DFT results

* Au (110), 13.0 Å film: PBEsol+D3(BJ) calculated bandgap 0.00 eV; vs experiment: bulk Au (Fm-3m): band gap 0 eV (a metal, no gap)
* wurtzite GaAs (10-10) (space group P6_3mc), 13.7 Å film: HSE06@PBE calculated bandgap 1.62 eV; vs experiment: bulk GaAs (phase not stated): band gap 1.43 eV (E0 gap)
* Cs2GeCl6 (space group Fm-3m): HSE06 calculated bandgap 3.52 eV
* Sn4S5TeSe2 (space group Cm): LDA calculated bandgap 0.00 eV
* Al2NiPt (space group Pmn2_1): LDA (VWN) calculated bandgap 0.00 eV
* Al3GaP3As (11-20) (space group R3m), 3.9 Å film: HSE06 calculated bandgap 2.80 eV
* Sn2HfSiO8 (space group Pmmm): HSE06 calculated bandgap 3.39 eV
* β-Sn (100) (space group I4_1/amd), 11.7 Å film: LDA calculated bandgap 0.00 eV; vs experiment: bulk Sn (I41/amd): band gap 0 eV (a metal, no gap)
* GaInN2 (space group P3m1): HSE06@PBE calculated bandgap 1.37 eV; vs experiment: In0.5Ga0.5N (alloy, wurtzite, P63mc): band gap 1.75 eV (film, 295 K, optical absorption)
* orthorhombic PbCsBr3 (010), 4.5 Å film: HSE06 calculated bandgap 4.69 eV
* In2SeS (space group P3m1), free-standing 2D crystal, 1 layer: HSE06 calculated bandgap 2.63 eV
* Co2GeSi (space group P21), (001) surface, 17.9 Å film: LAK calculated bandgap 0.00 eV
* cinnabar-type HgSe (space group P3121): HSE06 calculated bandgap 1.22 eV; vs experiment: HgSe (F-43m): band gap 0.0 eV (zero-gap material)
* Hg2AsI (space group R3m), free-standing 2D crystal, 3 layers: PBE+D3(BJ) (remark: doubtful: the gap is so narrow that the bands may be crossed or inverted) calculated bandgap 0.04 eV
* ZnCdTe2 (11-20) (space group P3m1), 6.7 Å film: PBE calculated bandgap 1.90 eV
* AlInN2 (space group P3m1): HSE06@PBE calculated bandgap 2.06 eV; vs experiment: Al0.5In0.5N (alloy, wurtzite, P63mc): optical gap 2.56 eV (film, sputtered on sapphire, degenerate n-type 10^20-10^21 cm-3, Burstein-Moss shifted)
* zinc-blende InP (space group F-43m), (110) surface, 12.5 Å film: HSE06@PBE calculated bandgap 1.79 eV; vs experiment: bulk InP (F-43m): band gap 1.34 eV (298 K)
* HfAl4ZnN6 (space group Cm): PBE calculated bandgap 3.35 eV
* Nb3Se2S4 (space group P1), sheet, 2 layers: PBE+D3(BJ) calculated bandgap 0.00 eV
* MnHgTe2 (space group R3m), (11-20) surface, 9.1 Å film: PBE (remark: not the ground state) calculated bandgap 0.00 eV
* rock salt ScSb (001) (space group Fm-3m), 8.8 Å film: RPBE calculated bandgap 0.00 eV
* β-Ge3N4 (0001) (space group P6_3/m), 6.2 Å film: PBE+D3 calculated bandgap 0.99 eV
* As2PN5 (space group Cm): PBEsol calculated bandgap 1.89 eV
* SiC (space group P3m1): HSE06 calculated bandgap 1.47 eV; vs experiment: SiC (6H, P63mc): band gap 3.02 eV (indirect)